r2SCAN predicts that hexagonal CaGaAl (P-6m2) has a width of the photon-energy interval showing hyperbolic behaviour of 0.62 eV, a CIE 1976 a,b chroma of 20, a CIELAB L* of 83, a CIELAB red–green component of -2, a CIE b* of 20 and a minimum plasma frequency over polarization directions of 4.04 eV. r2SCAN+rVV10, for the best-conducting or the mean polarisation predicts that Au4Sn5 (Imm2) has an energy ħω_pl of the lowest plasma resonance (highest-conductivity or mean polarisation) of 12.05 eV. PBE predicts that cubic BaIn (Pm-3m) has a ΔHf of -0.41 eV per atom. the Wannier-Mott model (on r2SCAN's masses and permittivity) predicts that CuAlTe2 (P-4m2) has a Wannier-Mott exciton radius of 43.5 Å and an exciton binding energy Eb (Wannier–Mott model) of 0.020 eV. HSE06 gives scheelite-type YVO4 a calculated minimum direct band gap of 4.40 eV. Experimentally, YVO4 (I41/amd) has a band gap of 3.7 eV (host lattice of activated phosphor). PBE gives CuTe (F-43m) a density of 6.19 g cm⁻³, a decomposition energy (negative if stable) of 42 meV atom⁻¹, a cohesive energy (E_coh) of 2.99 eV per atom and a density of states at the Fermi level of 0.78 per eV per atom. Measurements on CuTe (Pmmn) find a cohesive energy of 578 kJ/mol (heats of formation). Measurements on CuTe (orthorhombic, Pmmn) find a density of 7.09 g/cm³ (298 K). r2SCAN+rVV10 predicts that BaMn2P2 (I4/mmm) has a highest magnetic moment on any atom of 3.66 μB, a magnetization of 0.00 T and an E(lowest non-FM order) − E(FM) of -504 meV per magnetic atom. As measured, it has an ordered moment of 4.2 μB (ThCr2Si2-type tetragonal, powder, for Mn, neutron diffraction). r2SCAN+rVV10 gives Hf4TiN5 (R-3m) a magnetization M of 0.00 μ_B/atom. r2SCAN+rVV10 predicts that monoclinic Li11Si6As5Te22 (C2) has a density of 4.79 g cm⁻³, a decomposition energy (negative if stable) of 61 meV atom⁻¹ and a cohesive energy (E_coh) of 3.09 eV per atom. r2SCAN+rVV10 predicts that NaLiMg2As2 (P4/nmm) has a ΔHf of -0.82 eV per atom. PBEsol, fully quasi-harmonic gives hexagonal Ca3Au3PbAs2 (P-62m) a direction-averaged CLTE (PBEsol, full QHA, T = 300 K) of 21.5 ppm/K. r2SCAN gives hexagonal Lu2InGa3O9 (P63cm) a r2SCAN electronic dielectric constant of 4.02. r2SCAN+rVV10 gives orthorhombic KCrTe3 (Cmcm) a V/N of 31.0 Å^3/atom. r2SCAN+rVV10 gives CsSn2SbS4 (R-3m) a magnetization M of 0.00 μ_B/atom. r2SCAN predicts that hexagonal ErGa2 (P6/mmm) has a density of 8.41 g cm⁻³, a decomposition energy (negative if stable) of -58 meV atom⁻¹ and a density of states at the Fermi level of 0.34 per eV per atom. r2SCAN+rVV10 gives orthorhombic RuAsP (Pmn21) (remark: without LO-TO splitting) a highest Γ-point phonon frequency of 454 cm-1.